[mTASK] Mg2Cd3S5 (Imm2), (100) facet, 8.1 Å thick film: electron affinity χ = 2.29 eV
[WC] MgTiAu4 (Cmmm), (010) surface, 12.9 Å film: N(E) within ~0.2 eV of EF = 0.718 states/eV per atom
[r2SCAN+rVV10] ScCoCuSn (F-43m), Au on the Cu site, 1 out of 8: N(E) within ~0.4 eV of EF = 0.678 states/eV per atom
[optPBE-vdW] In4Ga2As5Sb (P2), neutral Ga vacancy, 24-atom cell, from the pure elements: defect formation enthalpy ΔHf = 2.74 eV
[rev-vdW-DF2] Ta2Ru3Co3 (P-4m2): N(E) within ~0.4 eV of EF = 1.103 states/eV per atom
[DFT (LDA)] zincblende boron phosphide (F-43m): theoretical largest energy gap near the Fermi level = 1.322 eV, theoretical occupied-unoccupied gap = 1.322 eV [measured: band gap 2.2 eV (powder, optical spectroscopy)]
[DFT (r2SCAN)] Sr2CuF6 (Cmce): theoretical largest energy gap near the Fermi level = 2.822 eV, theoretical occupied-unoccupied gap = 2.577 eV
[DFT (PBEsol)] Nb4WMo3 (P4/mmm), Mn on the Mo site (site 1 of 2), 1 out of 12: ΔE_sub = 0.22 eV
[r2SCAN+D3(BJ)] ZrTiSe4 (P2/m): a = 6.082 Å, b-axis length = 3.670 Å, c lattice constant = 6.362 Å, mass per unit volume = 5.320 g/cm3, average nearest-neighbor distance = 2.590 Å, average distance from Se to its 3 nearest neighbors = 2.622 Å
[DFT (LDA)] CuZn3Ga (Cmcm), (110) facet, 8.1 Å thick film (remark: doubtful: it includes the strain energy of another functional's geometry): surface energy γ = 1.22 J/m2
[SOGGA] Zr2Pd3NiAl2 (P3m1), (11-20) facet, 6.3 Å thick film (remark: doubtful: it includes the strain energy of another functional's geometry): surface energy γ = 2.08 J/m2
[DFT (PBEsol)] cobalt (Fm-3m), (111) facet, 4.0 Å thick film: surface energy γ = 2.39 J/m2 [measured: Co (Fm-3m): mean surface energy 2.282 J/m² (high temperature, near melting point)]